Crystal	Space group	Theory	Result	observed
C$_{10}$H$_8$CdCl$_4$N$_2$	P2$_1$/c, monoclinic	r²SCAN+rVV10	E$_{form}$ -0.22 eV per atom	-
LaRe$_2$Si$_2$	Imma, orthorhombic	r²SCAN	cell volume per atom 18.5 Å³ per atom	volume = 18.08 Å³/atom (diffraction)
BaAu2	I41/amd	r²SCAN	Ba 5d contribution to N(E$_F$) in states per eV per Ba atom 0.49; Au 5d contribution to N(E$_F$) in states per eV per Au atom 0.052	-
LaNi$_3$Si$_2$	P6$_3$/mmc, hexagonal	r²SCAN	ratio of absorption cross-section to particle volume for a small sphere suspended in water at wavelengths of 400 to 700 nm 21 μm²/μm³; ratio of absorption cross-section to particle volume for a small sphere suspended in water at wavelengths of 700 to 1350 nm 7.2 μm²/μm³	-